Computed values

[MEAM (force field)] Ti3Pt [Pm-3n], -2% biaxial strain in the (111) plane: mean atomic volume = 16.2 Å³/atom [experimental value: unstrained Ti3Pt (Pm-3n): volume = 15.91 Å³/atom (diffraction)]
[DFT-PBEsol] CsN2 [I4/mmm]: average DOS within approximately ±0.2 eV of the Fermi level = 0.630 states/eV per atom, average electron speed at the Fermi level = 3.903 10⁵ m/s, direction-averaged Drude plasma frequency = 3.463 eV, free-carrier plasma energy in the ab plane = 2.992 eV, ħω_p,c = 4.252 eV, product of resistivity and electron mean free path, averaged over directions = 18.33 10⁻¹⁶ Ω m²
[DFT-PBEsol] TlCdPCl6 [P312] (remark: doubtful): m_e* = 1.66 m_e
[DFT-r2SCAN] RuNi2AgAl4 [P4/mmm]: average DOS within approximately ±0.2 eV of the Fermi level = 0.458 states/eV per atom